Crystal & Symmetry & experiment & Method & Result \\
\hline
half-Heusler LuPdBi & - & - & r2SCAN+rVV10 & magnetic moment per atom 0.00 μB/atom \\
cubic LaTiO3 & Pm-3m & volume = 12.05 Å³/atom (diffraction) & r2SCAN & volume per atom 12.2 Å3/atom \\